Simulation summary

* In4GaAsBi4 (Imm2, No. 44): r2SCAN meta-GGA (remark: doubtful; metallic, and in good metals electrons carry most of the heat; the lattice part leaves out scattering by electrons, so may be too high) directionally averaged lattice thermal conductivity κ_L at 300 K 3.369 W/m·K, average lattice thermal conductivity of the isotopically pure crystal at 300 K 3.373 W/m·K
* SnGeSi4 (P3m1), at 2 GPa: PET-OMat-S (machine-learned potential) directionally averaged lattice thermal conductivity κ_L at 300 K 36.61 W/m·K, κ_lat ⊥ c at 300 K 42.99 W/m·K, c-axis component of the lattice thermal conductivity tensor at 300 K 23.85 W/m·K, average lattice thermal conductivity of the isotopically pure crystal at 300 K 41.56 W/m·K
* ZnTe (F-43m): r2SCAN meta-GGA directionally averaged lattice thermal conductivity κ_L at 300 K 20.47 W/m·K, average lattice thermal conductivity of the isotopically pure crystal at 300 K 21.53 W/m·K [expt.: thermal conductivity 0.18 W/(cm K) (cubic, 300 K)]
* ordered Zn0.5Hg0.5S (P-4m2, No. 115): PET-OMat-S (machine-learned potential) directionally averaged lattice thermal conductivity κ_L at 300 K 2.866 W/m·K, κ_lat ⊥ c at 300 K 3.462 W/m·K, c-axis component of the lattice thermal conductivity tensor at 300 K 1.675 W/m·K, average lattice thermal conductivity of the isotopically pure crystal at 300 K 2.919 W/m·K
* ordered Mg0.5Zn0.5O (P4/nmm, No. 129), under uniaxial strain of +3% in the [100] direction: PET-OMAD-S (machine-learned potential) directionally averaged lattice thermal conductivity κ_L at 300 K 7.665 W/m·K, κ_lat ⊥ c at 300 K 7.754 W/m·K, c-axis component of the lattice thermal conductivity tensor at 300 K 7.487 W/m·K, average lattice thermal conductivity of the isotopically pure crystal at 300 K 7.757 W/m·K
* Sr3BiBr3 (Pm-3m, No. 221): r2SCAN meta-GGA (remark: doubtful: two programs disagree under PBEsol) directionally averaged lattice thermal conductivity κ_L at 300 K 1.592 W/m·K, average lattice thermal conductivity of the isotopically pure crystal at 300 K 1.598 W/m·K
* h-BN, under uniaxial strain of -0.75% in the [1-100] direction: r2SCAN+rVV10 (remark: doubtful) directionally averaged lattice thermal conductivity κ_L at 300 K 191.1 W/m·K, κ_lat ⊥ c at 300 K 284.1 W/m·K, c-axis component of the lattice thermal conductivity tensor at 300 K 5.189 W/m·K, average lattice thermal conductivity of the isotopically pure crystal at 300 K 247.0 W/m·K [expt.: unstrained BN (P63/mmc): thermal conductivity 390 W/(m K) (polycrystal, in the basal plane, 295 K, steady state); unstrained BN (hexagonal (α-BN), P63/mmc): thermal conductivity 2.9 W/(m K) (along c); unstrained BN (hexagonal, P63/mmc): thermal conductivity 60 W/(m K) (ceramic)]
* B2AsSb (R3m, No. 160), under uniaxial strain of -3% in the [1-100] direction: PET-MAD-S 1.6 (machine-learned potential) directionally averaged lattice thermal conductivity κ_L at 300 K 274.7 W/m·K, κ_lat ⊥ c at 300 K 327.1 W/m·K, c-axis component of the lattice thermal conductivity tensor at 300 K 169.7 W/m·K, average lattice thermal conductivity of the isotopically pure crystal at 300 K 336.8 W/m·K
* Ag4TiTe4 (I-42m, No. 121): PET-OMAD-S+D3(BJ) (machine-learned potential) (remark: doubtful) directionally averaged lattice thermal conductivity κ_L at 300 K 0.604 W/m·K, κ_lat ⊥ c at 300 K 0.663 W/m·K, c-axis component of the lattice thermal conductivity tensor at 300 K 0.485 W/m·K, average lattice thermal conductivity of the isotopically pure crystal at 300 K 0.606 W/m·K
* TlScS2 (P63/mmc, No. 194): PET-OMAD-S+D3(BJ) (machine-learned potential) directionally averaged lattice thermal conductivity κ_L at 300 K 3.471 W/m·K, κ_lat ⊥ c at 300 K 3.770 W/m·K, c-axis component of the lattice thermal conductivity tensor at 300 K 2.874 W/m·K, average lattice thermal conductivity of the isotopically pure crystal at 300 K 3.481 W/m·K
* ordered Sn0.25Si0.75 (P-3m1, No. 164), under uniaxial strain of +1.5% in the [0001] direction: PET-OMAD-S (machine-learned potential) directionally averaged lattice thermal conductivity κ_L at 300 K 30.98 W/m·K, κ_lat ⊥ c at 300 K 36.39 W/m·K, c-axis component of the lattice thermal conductivity tensor at 300 K 20.14 W/m·K, average lattice thermal conductivity of the isotopically pure crystal at 300 K 33.97 W/m·K
* antiperovskite Ca3NBi (Pm-3m, No. 221), 1 GPa: PET-OMAD-S (machine-learned potential) directionally averaged lattice thermal conductivity κ_L at 300 K 4.495 W/m·K, average lattice thermal conductivity of the isotopically pure crystal at 300 K 4.549 W/m·K
* B3 BeTe, [110]–[001] shear strain: +3.38%: PET-OMAD-S (machine-learned potential) directionally averaged lattice thermal conductivity κ_L at 300 K 83.76 W/m·K, average lattice thermal conductivity of the isotopically pure crystal at 300 K 157.5 W/m·K
* B6P (R-3m, No. 166): GGA-PBEsol directionally averaged lattice thermal conductivity κ_L at 300 K 192.0 W/m·K, κ_lat ⊥ c at 300 K 199.4 W/m·K, c-axis component of the lattice thermal conductivity tensor at 300 K 177.1 W/m·K, average lattice thermal conductivity of the isotopically pure crystal at 300 K 215.7 W/m·K [expt.: thermal conductivity 0.38 W/(cm K), or 38 W/(m K) (polycrystal, 298 K, impure oligocrystalline sample), thermal conductivity 38 W/(m K) (boron carbide type, polycrystal, 300 K), thermal conductivity 0.38 W/(cm K) (rhombohedral)]
* B4P2AsSb (Amm2), at 5 GPa: PET-OMat-S (machine-learned potential) directionally averaged lattice thermal conductivity κ_L at 300 K 211.4 W/m·K, average lattice thermal conductivity of the isotopically pure crystal at 300 K 249.1 W/m·K
* CuAu-ordered GaAlN2 (P-4m2), at 4 GPa: PET-OMAD-S (machine-learned potential) directionally averaged lattice thermal conductivity κ_L at 300 K 148.4 W/m·K, κ_lat ⊥ c at 300 K 164.4 W/m·K, c-axis component of the lattice thermal conductivity tensor at 300 K 116.5 W/m·K, average lattice thermal conductivity of the isotopically pure crystal at 300 K 160.4 W/m·K